Crystal	Space group	Case	Functional	Remark	Result	measured
Au$_2$AgNa$_3$C$_6$	#12	-	r²SCAN	-	m$_h$* (harmonic average over directions) 0.863 m0; VRH shear modulus G 23.07 GPa; isotropic Young's modulus in the Voigt–Reuss–Hill (VRH) scheme 59.61 GPa; energy of mixing ΔE$_{mix}$ (reference states: NaAgC$_2$ and NaAuC$_2$, both in space group P4/mmm) -2.418 meV/atom; Poisson's ratio from the Hill-averaged bulk and shear moduli 0.292; isotropic aggregate V$_P$ 4.001 km s⁻¹	-
ilmenite magnesium titanate	-	Mg-site Bi, 1 in 8	r²SCAN+D3(BJ)	doubtful: it includes the strain energy of another functional's geometry	substitution energy E$_{sub}$ 6.40 eV	-
Fe2Co3Ni2	-	(100) film, about 8 Å thick (on the ordered crystal's own axes), with Mn for the outermost Fe	N12	-	work function 3.60 eV	-
SnNiPtSc(110)	#216	6.8 Å film	HSE	-	D(E) averaged from about 0.2 eV below to about 0.2 eV above E$_F$ 0.386 states/eV per atom	-
Ca2Cu3NiAs4	P-4m2	neutral As vacancy (site 3 of 3), 30-atom cell	r²SCAN	-	D(E) averaged from about 0.4 eV below to about 0.4 eV above E$_F$ 0.440 states/eV per atom	-
VTi$_7$Si$_8$	#47	Ti-site Hf (site 5 of 5), 14.3% Hf	r²SCAN	-	D(E) averaged from about 0.4 eV below to about 0.4 eV above E$_F$ 0.559 states/eV per atom	-
Co$_5$Mo	#189	-	r²SCAN	doubtful	formation enthalpy 0.15 eV/atom	-
CdI2-type hafnium diselenide	-	-	HISS	-	computed largest eigenvalue gap in the neighborhood of the Fermi level 1.491 eV; computed energy gap between occupied and unoccupied states 1.491 eV	band gap = 1.22 eV (CdI2-type layered hexagonal, single crystal, 300 K, optical absorption)